First-principles data

- rock-salt titanium nitride [No. 225], +0.8% uniaxial strain parallel to [111]: MEAM (force field) mean atomic volume 9.6 Å³ per atom [expt.: unstrained TiN (Fm-3m): volume = 9.51 Å³/atom (diffraction)]
- Ba2ZrNbO6 [P4/mmm]: DFT (PBE) mean atomic volume 14.5 Å³ per atom
- InAlSb2 [P-4m2], -1% uniaxial strain along [100]: DFT (PBEsol) mean atomic volume 31.7 Å³ per atom
- WMo₂Pt₆ [No. 12], -1.6% uniaxial strain parallel to [001]: EAM (force field) mean atomic volume 15.6 Å³ per atom
- LiTiWO₅ [No. 38], +1.5% uniaxial strain parallel to [001]: CHGNet 0.3.0 (machine-learned potential) mean atomic volume 12.2 Å³ per atom
- ScAlP2 [P3m1], at 1 GPa: DFT (PBE) mean atomic volume 23.2 Å³ per atom
- CoPd [Fd-3m]: DFT (PBE) mean atomic volume 13.4 Å³ per atom
- PtBi2 [P31m]: DFT (PBEsol) mean atomic volume 25.5 Å³ per atom [expt.: PtBi2 (Pa-3): volume = 25.08 Å³/atom (diffraction)]
- TaAg₃ [No. 221], -1.5% uniaxial strain parallel to [111]: EAM (force field) mean atomic volume 17.0 Å³ per atom
- TaPF [Cmmm]: MACE-MPA-0 (machine-learned potential) (remark: doubtful: it relaxed to a cell whose proportions differ from the given one's by over 8%) mean atomic volume 16.4 Å³ per atom
- Si₂CO₆ [No. 5]: DFT-LDA mean atomic volume 10.1 Å³ per atom
- ordered PbS₀.₅Se₀.₅ [No. 123]: SevenNet-0 (machine-learned potential) mean atomic volume 28.6 Å³ per atom
- TiF2Br2 [Cmmm], -0.8% biaxial strain in the (010) plane: MACE-MPA-0+D3(BJ) (machine-learned potential) mean atomic volume 24.8 Å³ per atom
- TaWSi4 [C2/m], +3% uniaxial strain along [100]: DFT (PBE) mean atomic volume 14.5 Å³ per atom
- InB₃N₂As₂ [No. 160], under 16 GPa: GFN1-xTB (tight binding) mean atomic volume 11.1 Å³ per atom
- zinc-blende cadmium telluride, +1.2% uniaxial strain parallel to [110]: r2SCAN meta-GGA mean atomic volume 35.4 Å³ per atom [expt.: unstrained CdTe (F-43m): volume = 34.01 Å³/atom (diffraction)]
- Al6P5As [P-4m2], at 2 GPa: GFN1-xTB (tight binding) mean atomic volume 20.9 Å³ per atom
- NiAgIr₂ [No. 99]: r2SCAN meta-GGA mean atomic volume 14.1 Å³ per atom
- cubic palladium disulfide: DFT-LDA mean atomic volume 16.3 Å³ per atom [expt.: PdS2 (Pbca): volume = 18.99 Å³/atom (diffraction)]
- Ta2WC3 [C2/m], +2.4% uniaxial strain along [010]: PET-OMAD-S (machine-learned potential) mean atomic volume 10.8 Å³ per atom
- AuInSn [No. 8], +2% biaxial strain parallel to (001): DFT-LDA mean atomic volume 23.6 Å³ per atom
- PtCu3 [C2/m]: r2SCAN meta-GGA mean atomic volume 12.6 Å³ per atom
- Ca₈VGe₂O₁₄ [No. 5]: PBE+U mean atomic volume 13.4 Å³ per atom
- tetrataenite (FeNi): MACE-MPA-0 (machine-learned potential) mean atomic volume 11.4 Å³ per atom [expt.: volume = 11.49 Å³/atom (diffraction)]